Computed values

| compound | symmetry | system | theory | result | lab value |
|---|---|---|---|---|---|
| delta-WN | #187 | - | r2SCAN | lowest optical phonon at the zone centre (negative if imaginary) 473.2 cm⁻¹ | - |
| AgCuVO4 (silver copper vanadium oxide) | #62 | - | PBE+U | largest spin moment on one atom 0.480 μB | ordered moment 0.13 μB (for Cu, 0.13 K, neutron powder diffraction) |
| Ba3SnTi2O9 (barium tin titanium oxide) | #123 | at 15 GPa | r2SCAN | density 6.933 g/cm³; mean distance to the nearest neighbour 2.116 Å; mean distance from the Sn site to its 6 nearest neighbours 2.002 Å | - |
| Ge4SSe3 | #6 | - | GW (G0W0 from PBE) | calculated band gap 1.16 eV | GeS0.25Se0.75 (alloy, Pnma): band gap 1.27 eV (nanostructure, diffuse reflectance) |
| HfZr2TiO8 (hafnium zirconium titanium oxide) | #21 | -3% biaxial strain in the (001) plane, other dimensions held | PBEsol | calculated smallest direct gap 3.109 eV | - |
| intermetallic K3Rb3Bi2 | #187 | - | MACE-MPA-0 (machine-learned potential) | lowest optical phonon at the zone centre (negative if imaginary) 22.98 cm⁻¹ | - |
| TaSiC2 | #186 | - | r2SCAN | density of states within about 0.2 eV of the Fermi level 0.313 states/eV per atom | - |
| In2GaAlS6 (indium gallium aluminum sulfide) | #187 | - | PET-OMat-S (machine-learned potential) | volume 21.4 Å³ per atom | - |
| SiGe | #51 | -2% biaxial strain in the (010) plane | PBE | energy relative to the unstrained cell 9.807 meV/atom; mean in-plane stress, positive in tension -3.634 GPa | - |
| In8Te3Se3S2 | Pm | - | PET-MAD-S 1.6+D3(BJ) (machine-learned potential) | shear modulus (Hill average) 14.47 GPa; Young's modulus (Hill average) 36.95 GPa | - |
| intermetallic Co2Ni3Cu2 | #160 | -2% biaxial strain in the (0001) plane | EAM (force field) | volume 10.9 Å³ per atom | - |
| rhombohedral BiFeO3 | - | - | SCAN | largest spin moment on one atom 3.953 μB | ordered moment 3.9 μB (for Fe, give or take 0.2, including the spin that spreads onto neighbouring oxygen, at 5 K, by inelastic neutron scattering, on a single crystal) |